TiRh₂ (space group Cmmm), -0.5% biaxial strain parallel to (001); hybrid DFT (HSE06) (remark: without LO-TO splitting); top optical phonon 295 cm-1
Nb₃Mo₂Co (space group P4/mmm); PET-OMat-S (machine-learned potential) (remark: without LO-TO splitting); top optical phonon 248 cm-1
LuY₄ (space group I4/m); DFT-PBEsol (remark: without LO-TO splitting); top optical phonon 135 cm-1
Sn₃Pb₃S₂Se₄ (space group C2), -1% biaxial strain parallel to (010); DFT (r2SCAN) (remark: without LO-TO splitting); top optical phonon 206 cm-1
MnFe₂Pt₃ (space group P4/mmm); DFT-PBEsol (remark: not the ground state; without LO-TO splitting); top optical phonon 222 cm-1
Ca4BiTe2Br (space group I4/mmm); GAM (remark: without LO-TO splitting); top optical phonon 157 cm-1
Ag₃Sn₄ (space group R3̄m); hybrid DFT (HSE06) (remark: without LO-TO splitting); top optical phonon 166 cm-1
Pd₄GeSi (space group P4mm); PET-OMat-S (machine-learned potential) (remark: without LO-TO splitting); top optical phonon 389 cm-1
Cd2Zn3Te5 (space group I-4m2); DFT-PBEsol (remark: without LO-TO splitting); top optical phonon 190 cm-1
Ba2TaS2Se2 (space group I4/mmm); PET-OMat-S (machine-learned potential) (remark: without LO-TO splitting); top optical phonon 351 cm-1
Zn6S3Se2Te (space group P-4m2); Stillinger-Weber (force field) (remark: without LO-TO splitting); top optical phonon 436 cm-1
YHOSe (space group P2₁/m), -1.5% biaxial strain parallel to (001); DFT-PBEsol (remark: without LO-TO splitting); top optical phonon 3453 cm-1
GeSiC2 (space group P-4m2), at 8 GPa; DFT (r2SCAN) (remark: without LO-TO splitting); top optical phonon 829 cm-1
KTlSn2Br6 (space group R3); hybrid DFT (HSE06) (remark: without LO-TO splitting); top optical phonon 178 cm-1
YSc₂AlN₄ (space group Pmmm); PET-OMAD-S (machine-learned potential) (remark: without LO-TO splitting); top optical phonon 648 cm-1
Nb3Sb (space group Pm-3n), at 8 GPa; PET-OMAD-S (machine-learned potential) (remark: without LO-TO splitting); top optical phonon 257 cm-1; vs lab value: Nb3Sb (Pm-3n) at ambient pressure: highest zone-centre phonon = 257 cm⁻¹ (single crystal, 283 K, Raman scattering)
Ti₄PtLi (space group P4/mmm), -0.8% biaxial strain parallel to (110); DFT-PBEsol (remark: without LO-TO splitting); top optical phonon 400 cm-1
Te₄Sb₃AsI₄ (space group Cm); PET-MAD-S 1.6+D3(BJ) (machine-learned potential) (remark: without LO-TO splitting); top optical phonon 185 cm-1
Sr₂Ca₂Cd₂P₂BiSb (space group Cm); hybrid DFT (HSE06) (remark: without LO-TO splitting); top optical phonon 256 cm-1
L12 Ni₃Fe (space group Pm3̄m), [110] axis strained uniaxially by -1%; DFT-PBEsol (remark: without LO-TO splitting); top optical phonon 295 cm-1
Cu3Au-type Pt₃Sn; DFT-PBEsol (remark: without LO-TO splitting); top optical phonon 176 cm-1
rock-salt PbSe, shear strain of +5.4% between the [001] and [110] directions; optB88-vdW (remark: without LO-TO splitting); top optical phonon 54 cm-1; vs lab value: unstrained PbSe (NaCl type, Fm-3m): zone-centre TO phonon = 44 cm⁻¹ (77 K)
Li3BN2 (space group P42/mnm); DFT-PBEsol (remark: without LO-TO splitting); top optical phonon 1694 cm-1
Ra₂LaAsO₆ (space group Fm3̄m); DFT-PBEsol (remark: without LO-TO splitting); top optical phonon 692 cm-1